LDA gives Si2CGe [R3m] (+3% strain applied along the [0001] axis) (remark: doubtful) an average electron speed at the Fermi level of 8.620 10⁵ m/s. PET-OMat-S (machine-learned potential) gives PtNiSi4 [R-3m] a B0 of 136 GPa. PBE predicts that naquite (FeSi) (remark: without LO-TO splitting) has a top zone-centre optical mode of 466 cm^-1. As measured, it has a highest zone-centre phonon of 454 cm⁻¹ (cubic B20, single crystal, 4 K, far-infrared reflectivity). revPBE+D3 gives Ga2TeSe [R3m] a lowest ω_opt(Γ) (< 0 if imaginary) of 46.03 cm^-1. GFN1-xTB (tight binding) gives SiSn [F-43m] a cell volume per atom of 27.5 Å^3/atom. PBE+D3 gives Sn2GeC [P-4m2] (at p = 6 GPa) a mean density of states in a window of roughly ±0.2 eV centred on EF of 0.165 states/eV per atom and an average electron speed at the Fermi level of 3.897 10⁵ m/s. MACE-MPA-0 (machine-learned potential) gives LiPb [Fd-3m] a cell volume per atom of 25.8 Å^3/atom. As measured, LiPb (R-3m) has a volume of 22.21 Å³/atom (diffraction). PBEsol gives BaMg4 [I4/mmm] (remark: without LO-TO splitting) a top zone-centre optical mode of 231 cm^-1. PET-OMAD-S (machine-learned potential) gives α′-Ag3In [Pm-3m] (+1.6% biaxial strain in the (111) plane) an E_strain of 3.650 meV/atom and a mean in-plane stress σ∥ (positive = tensile) of 2.036 GPa. PBEsol gives PtNiGeSi [Pmn21] (+3% uniaxial strain along [010], other dimensions held) a mean nearest-neighbor separation of 2.415 angstrom, a d_min(Ni–first shell) of 2.375 angstrom and a longest Ni–neighbour distance in the first coordination sphere of 3.124 angstrom. LDA gives NaCaAsO4 [Pnma] a calculated band gap of 3.46 eV. r²SCAN gives HfZr3CN3 [Amm2] a cell volume per atom of 12.2 Å^3/atom. rev-vdW-DF2 predicts that h-BN ((0001) plane strained biaxially by -1.5%) has a calculated Eg^dir of 3.640 eV. As measured, BN (hexagonal (layered), P63/mmc) has a smallest direct gap of 6.42 eV (film, 300 K, photocurrent excitation spectroscopy). PBE+D3(BJ) predicts that Ga4Se3S [P3m1] has a cell volume per atom of 23.7 Å^3/atom. PET-MAD-S 1.6 (machine-learned potential) gives pyrite-type CdSe2 [Pa-3] an enthalpy of formation of -0.47 eV atom⁻¹. revPBE gives a two-dimensional (2D) nanosheet of BiSbSTe2 (under an in-plane biaxial strain of -1%) a calculated band gap of 0.94 eV.